DFT-r2SCAN run on monoclinic In3N8Sc2Y3 [Cm], (010) in-plane biaxial strain of +1% finished: E_strained − E_unstrained = 2.906 meV/atom, mean biaxial stress (tension positive) = 3.775 GPa
PBE+D3(BJ) run on rhombohedral AgI4In [R-3m] finished: V/N = 33.4 Å³/atom
EAM (force field) run on tetragonal Co3Cu3Pt2 [P4mm] (remark: without LO-TO splitting) finished: top zone-centre optical mode = 278 cm⁻¹
DFT-PBEsol run on tetragonal AlLa2O6Ru [P4/mmm] finished: lattice constant a = 3.853 angstrom, c = 7.692 angstrom, D_calc = 7.299 g/cm^3, average nearest-neighbour interatomic distance = 2.057 angstrom
EAM (force field) run on cubic AuCo3 [Pm-3m] finished: G_H = 53.16 GPa, E_VRH = 144.7 GPa, elastic stiffness c11 = 211.7 GPa, elastic stiffness c12 = 154.7 GPa, elastic stiffness c44 = 80.58 GPa, Hill-averaged Poisson ratio = 0.361
PET-MAD-S 1.6 (machine-learned potential) run on monoclinic Mg4SSeTe2 [Cm] finished: V/N = 28.8 Å³/atom
PET-OMAD-S (machine-learned potential) run on α-Mg, (0001) in-plane biaxial strain of +2% finished: min. optical phonon freq. at Γ (imag. as negative) = 129.4 cm⁻¹
PET-OMat-S (machine-learned potential) run on monoclinic GeN4SnZn2 [Pc], +1% [100] uniaxial strain finished: E_strained − E_unstrained = 1.017 meV/atom, σ (uniaxial, tension positive) = 2.532 GPa
DFT-PBE run on hexagonal PtSi [P63mc] finished: K_0 = 101 GPa
PET-OMAD-S (machine-learned potential) run on In4NPAs2 [Pm] finished: G_H = 27.81 GPa, E_VRH = 73.22 GPa, Hill-averaged Poisson ratio = 0.316, theoretical Vickers hardness (H_v, empirical model) = 4.199 GPa, speed of sound (longitudinal, polycrystalline) = 4.267 km s⁻¹, polycrystalline transverse sound velocity = 2.211 km s⁻¹
DFT-PBE run on rhombohedral AlO4ScZn [R3m], (0001) in-plane biaxial strain of -1% finished: V/N = 11.0 Å³/atom
CHGNet 0.3.0 (machine-learned potential) run on spinel Fe2GeO4, -0.8% [111] uniaxial strain finished: V/N = 11.0 Å³/atom [lab value: unstrained Fe2GeO4 (Fd-3m): volume 10.63 Å³/atom (diffraction)]
DFT-PBEsol run on tetragonal Al8Fe4Zr [I4/mmm], ferromagnetic configuration finished: electronic DOS in a window of about ±0.4 eV centered on the Fermi energy = 0.553 states/eV per atom, spin polarisation near the Fermi level = -18.65 %, maximum spin magnetic moment on a single atom = 1.280 μ_B
SCAN run on body-centered cubic Ni finished: magnetic moment = 0.67 μB/atom [lab value: Ni (bcc, Im-3m): saturation moment per atom 0.52 μB (film, grown on GaAs(100), thickness up to 3.5 nm)]
MACE-MPA-0 (machine-learned potential) run on rhombohedral AlO3Y [R32] finished: elastic stiffness c44 = 68.86 GPa, Hill-averaged Poisson ratio = 0.311, speed of sound (longitudinal, polycrystalline) = 7.678 km s⁻¹, polycrystalline transverse sound velocity = 4.024 km s⁻¹, θ_D from the mean sound velocity = 589.9 K [lab value: AlO3Y (Pnma): longitudinal speed of sound 8.13 km/s (at room temperature, from the elastic moduli and density); AlO3Y (perovskite structure, Pnma): transverse speed of sound 4.57 km/s (polycrystal)]
DFT-PBE run on rhombohedral O8Si3Sn [R3m], at 1.5 GPa finished: lattice constant a = 5.437 angstrom, c = 27.52 angstrom, D_calc = 2.341 g/cm^3, average nearest-neighbour interatomic distance = 1.634 angstrom, average of the 4 shortest interatomic distances from the Sn site = 1.887 angstrom